First-principles data

Compound, Symmetry, Case, Functional, Remark, Highest zone-center phonon [cm-1], measured
CN₂OS₂, "P2₁2₁2₁, no. 19", at 1 gigapascals, HSE06+D3(BJ), without LO-TO splitting, 2286, -
ordered Ta₃Mo₀.₅W₁.₅, "Amm2, no. 38", -, PET-MAD-S 1.6 (machine-learned potential), without LO-TO splitting, 201, -
Na₂PdO₃, "C2/m, no. 12", -, PBEsol, without LO-TO splitting, 544, -
Ti₄TaCo₃, "P4/mmm, no. 123", under uniaxial strain of +0.8% in the [110] direction, PET-OMat-S (machine-learned potential), without LO-TO splitting, 302, -
Sr₂AgAuO₄, "C2/m, no. 12", -, PET-OMat-S (machine-learned potential), without LO-TO splitting, 536, -
Ga2AlN3, I-4m2, at 7.5 GPa, PBEsol, without LO-TO splitting, 764, -
TiS, P-6m2, +0.75% shear strain between [1-100] and [0001], LDA, without LO-TO splitting, 398, -
Mo8Al3B, P422, -, MACE-MPA-0 (machine-learned potential), without LO-TO splitting, 500, -
chalcopyrite ZnGeP2, I-42d, -1.5% biaxial strain in the (001) plane, PBEsol, without LO-TO splitting, 394, unstrained ZnGeP2 (I-42d): highest zone-centre phonon 399 cm⁻¹ (optical phonon spectroscopy)
BaSrPtGa, "R3m, no. 160", -, HSE06, without LO-TO splitting, 175, -
K₂PtS₂, "Cmc2₁, no. 36", -, r2SCAN, without LO-TO splitting, 351, -
InAl₄NAs₄, "R3m, no. 160", -, PBEsol, without LO-TO splitting, 681, -
Ca₃MoO₆, "C2/m, no. 12", -, MACE-MPA-0 (machine-learned potential), without LO-TO splitting, 740, -
anti-CdI2-type Ti2O, P-3m1, -, PBEsol+U, without LO-TO splitting, 478, -
vanadium diphosphide (VP₂), "C2/m, no. 12", "ε = +1.6% along [001], all other strain components zero", PET-MAD-S 1.6 (machine-learned potential), without LO-TO splitting, 413, -
Ti₃Mo, "Amm2, no. 38", -, PBEsol, without LO-TO splitting, 216, -
Ta₄NiIr₇, "C2/m, no. 12", -, r2SCAN, without LO-TO splitting, 208, -
B3As2Sb, I-4m2, +4.5% shear strain between [001] and [110], r2SCAN, without LO-TO splitting, 702, -
MgYAlSi₂, "P3m1, no. 156", -, PBEsol, without LO-TO splitting, 366, -
SnTiGe₂Te₂, "P4mm, no. 99", -, HSE06, without LO-TO splitting, 228, -
MgBeAsH, "P3m1, no. 156", at the lattice parameters of MgBePH, PBEsol, without LO-TO splitting, 1577, -
La2PtAl3, R-3m, at 0.5 GPa, PBEsol, without LO-TO splitting, 323, -
Mo₂Ga, "I4/mmm, no. 139", -, PET-MAD-S 1.6 (machine-learned potential), without LO-TO splitting, 232, -
Bi₃PS₂, "Immm, no. 71", -, PBEsol, without LO-TO splitting, 218, -
MgCu₂SnSeTe₃, "Cm, no. 8", -, r2SCAN, without LO-TO splitting, 279, -
HfZrNbTe₆, "P3m1, no. 156", "+1.6% (0001) biaxial strain, out-of-plane dimension fixed", rVV10, without LO-TO splitting, 214, -
L21 Co₂FeAl, -, under uniaxial strain of -2.4% in the [001] direction, PBEsol, without LO-TO splitting, 370, -
Sc4Se3STe2, C2, "+2% biaxial strain in the (010) plane, other dimensions held", PBEsol, without LO-TO splitting, 282, -
InGaNAs, P3m1, -, PBEsol, without LO-TO splitting, 609, -
Tl₂In₃P₃S₃, "Pm, no. 6", -, HSE06, without LO-TO splitting, 361, -
Ba₃Tl₂O₅Se, "P4/mmm, no. 123", -, r2SCAN, without LO-TO splitting, 587, -
Mg2PbSiAs4, I-4, -, r2SCAN, without LO-TO splitting, 377, -